Computed values

r²SCAN+rVV10 predicts that V2O3(SO4)2 [C2] has an atomic volume of 12 A^3/atom. In the lab, V2O3(SO4)2 (P21/c) shows a volume of 13.47 Å³/atom (diffraction). HISS gives MgB16N16 [P-6m2] a HISS-predicted energy gap of 3.21 eV. r²SCAN+rVV10 predicts that GaAlN2 [I-42d] has a magnetic moment of 0.0 Bohr magnetons per atom. r²SCAN+rVV10 predicts that the (001) face of ordered AgGaTe1.5S0.5 [C2] has a surface formation energy of 0.5 J/m^2. r2SCAN meta-GGA predicts that Zr3NiSb7 [Pnma] has a magnetic moment of 0.0 Bohr magnetons per atom. SCAN gives Ba4RuO5 [Immm] an atomic volume of 19 A^3/atom. r²SCAN+rVV10 predicts that the (001) surface of beta′-As2Te3 [P21/m] has an ionization potential (IP) of 5.0 eV. HSE06 hybrid DFT gives In2Cr3O12 [R-3] a theoretical smallest direct gap of 3.91 eV. r2SCAN meta-GGA gives the (112) face of ZrGe7O16 [C2] a surface formation energy of 0.9 J/m^2. HSE06+D3 predicts that HfMo3Se8 [P3m1] has a theoretical E_g of 0.0 eV. r2SCAN meta-GGA gives orthorhombic GeS [Pnma] an atomic volume of 22 A^3/atom. Measurements on it find a volume of 20.48 Å³/atom (diffraction). vdW-DF3-opt2 predicts that RbPb2I4Br [I4/mcm] has a mass per unit volume of 6.14 g/cm³ and a formation energy ΔE_cp relative to the most competing phases of -3 meV/atom. HSE06 hybrid DFT predicts that Dy5Mo(BO3)6 [P-1] (remark: 4f levels left out) has a theoretical E_g of 4.0 eV. r²SCAN+rVV10 predicts that CsAg2Zn2AsTe2 [P-4m2] has an enthalpy of formation of -0.4 eV/atom. HSE06 hybrid DFT gives HfBe2C2 [P-3m1] an atomic volume of 9 A^3/atom. r2SCAN meta-GGA gives TiWMo6Co8Si8 [Pm] a mass per unit volume of 8.65 g/cm³, a formation energy ΔE_cp relative to the most competing phases of 9 meV/atom, a cohesive energy of the solid of 5.52 eV/atom and a density of states at the Fermi level of 0.59 per eV per atom. r2SCAN meta-GGA predicts that Ta3O6N [Cm] (remark: no self-trapped carrier was found) has an electron self-trapping energy of 0.00 eV and a self-trapping energy of a metal- or metalloid-centered electron polaron of 0.00 eV. r²SCAN+D4 predicts that the (0001) face of Zr2N3H2 [R-3m] has a workfunction of 2.4 eV. r²SCAN+U+rVV10 gives Cu19O20 [P-1] an enthalpy of formation of -0.8 eV/atom. r²SCAN+D4 predicts that the (10-1) surface of TiTe3 [P21/m] has a surface formation energy of 0.2 J/m^2. r2SCAN meta-GGA gives TlAl2N2 [P3m1] a mass per unit volume of 6.69 g/cm³, a formation energy ΔE_cp relative to the most competing phases of 231 meV/atom, a cohesive energy of the solid of 4.84 eV/atom and a density of states at the Fermi level of 0.18 per eV per atom. r2SCAN meta-GGA gives Ba2Sr2Ga2TiTeO12 [R-3m] a theoretical E_g of 1.7 eV. r2SCAN meta-GGA gives Fe2Pd6Cu [P-31m] a largest atomic magnetic moment of 3.41 Bohr magnetons, a μ_0M_s of 0.76 T, a magnitude of the spin polarisation of the Fermi-level density of states of 64 % and an energy by which FM order is favored over the best competing order of 32.6 meV per magnetic atom. r2SCAN meta-GGA predicts that verneite (Na2Ca3Al2F14) has an atomic volume of 13 A^3/atom. In the lab, Na2Ca3Al2F14 (I213) shows a volume of 12.85 Å³/atom (diffraction).